Simulation summary

Within PBEsol, white tin (elemental tin) (under biaxial strain of +1.2% in the (100) plane) is found to have an atomic volume of 27.0 Å³ per atom. In the lab, unstrained Sn (I41/amd) shows a volume of 27.05 Å³/atom (diffraction).
RbKO (No. 129) was studied in RPA@r²SCAN, where its formation energy from the elements equals -1.06 eV atom⁻¹.
Ta3AsP2 (P-6m2) was studied in r²SCAN+SOC, where its formation energy from the elements equals -0.89 eV atom⁻¹.
Within DSH, Ba$_{2}$BO$_{3}$Br (No. 150) is found to have a theoretical bandgap of 6.22 eV.
Within MACE-MPA-0+D3(BJ) (machine-learned potential), 2-manganese tetraphosphide (No. 2) (biaxially strained by +2% in the (010) plane, cell otherwise fixed) (remark: without LO-TO splitting) is found to have a highest Γ-point phonon frequency of 442 cm⁻¹.
Pt$_{2}$RhMo$_{3}$ (No. 123) was studied in PET-OMat-S (machine-learned potential), where its lowest q = 0 optical phonon frequency ν$_{opt}$ (minus sign if imaginary) equals 79.47 cm⁻¹.
L10 MnPd (P4/mmm) was studied in PBEsol, where its net magnetization equals 0.00 μB per atom.
AgK$_{2}$Cs$_{3}$Sb$_{2}$ (No. 166) (under biaxial strain of -4.5% in the (0001) plane) was studied in TPSSh, where its theoretical bandgap equals 1.80 eV.
Within HSE06, Al$_{3}$B$_{3}$As$_{4}$Sb$_{2}$ (No. 156) (under biaxial strain of +1.5% in the (0001) plane) is found to have a theoretical bandgap of 0.00 eV.
Ga$_{2}$Se$_{2}$S (No. 8) was studied in MACE-MPA-0+D3(BJ) (machine-learned potential), where its formation energy from the elements equals -0.60 eV atom⁻¹.
Co$_{3}$Si (No. 225) was studied in optB88-vdW, where its average DOS within approximately ±0.2 eV of the Fermi level equals 1.096 states/eV per atom, its mean Fermi velocity ⟨v$_{F}$⟩ equals 2.180 10⁵ m/s, its electron spin polarization in an energy window around E$_{F}$ equals -58.67 % and its maximum spin magnetic moment on a single atom equals 1.356 μ_B.
Au$_{3}$Pd (No. 139) was studied in PET-OMat-S (machine-learned potential), where its atomic volume equals 17.2 Å³ per atom.
ScCu4Ga (F-43m) was studied in PET-OMAD-S (machine-learned potential), where its modulus of rigidity (Hill average) equals 53.07 GPa, its aggregate Young's modulus Y (VRH) equals 138.2 GPa, its elastic stiffness constant C$_{11}$ equals 164.7 GPa, its elastic stiffness constant C$_{12}$ equals 92.22 GPa, its elastic stiffness constant C$_{44}$ equals 68.55 GPa and its ν$_{VRH}$ equals 0.302.
ScRbO$_{2}$ (No. 129) was studied in PBEsol, where its elastic stiffness constant C$_{13}$ equals 42.83 GPa, its elastic stiffness constant C$_{33}$ equals 73.47 GPa, its elastic stiffness constant C$_{44}$ equals 22.03 GPa, its ν$_{VRH}$ equals 0.307, its polycrystalline longitudinal sound velocity equals 5.104 km s⁻¹ and its isotropic aggregate V$_{S}$ equals 2.694 km s⁻¹.
Ni$_{2}$Pt$_{4}$ZrHf (No. 139) was studied in sX-LDA, where its theoretical bandgap equals 0.00 eV.
orthorhombic palladium monosilicide (under biaxial strain of -1.2% in the (100) plane) was studied in r²SCAN, where its average DOS within approximately ±0.2 eV of the Fermi level equals 0.266 states/eV per atom and its average in-plane normal stress (+ tensile, − compressive) equals -3.116 GPa.
zinc-blende CdTe (F-43m) (+2% biaxial strain in the (111) plane) was studied in r²SCAN, where its atomic volume equals 36.1 Å³ per atom. In the lab, unstrained CdTe (F-43m) shows a volume of 34.01 Å³/atom (diffraction).
Within LDA, CsKH2I4 (I422) (at 0.5 GPa) (remark: without LO-TO splitting) is found to have a highest Γ-point phonon frequency of 1040 cm⁻¹.
Within r²SCAN, NiRhSr (No. 74) (keeping the CaRhNi lattice) is found to have an average DOS within approximately ±0.2 eV of the Fermi level of 0.648 states/eV per atom, a polarization-averaged intraband plasma energy of 4.099 eV and a ρ$_{0λ}$ averaged over transport directions of 12.96 10⁻¹⁶ Ω m².
Within LDA, Sn$_{6}$O (No. 162) is found to have an atomic volume of 23.0 Å³ per atom.
Ga$_{2}$AgZr (No. 123) (under biaxial strain of +1.5% in the (001) plane) was studied in MS2, where its theoretical bandgap equals 0.00 eV.
Within HSE06, LiY$_{3}$Mg$_{2}$ (No. 123) is found to have an atomic volume of 27.4 Å³ per atom.
Within r²SCAN, HgCd$_{2}$MgS$_{4}$ (No. 6) (+2.4% [001] uniaxial strain) is found to have a strain energy E$_{s}$ of 2.173 meV atom⁻¹ and an applied uniaxial stress (σ > 0 for tension) of 1.196 GPa.
InAl3N3P (Pm) was studied in r²SCAN, where its formation energy from the elements equals -0.93 eV atom⁻¹.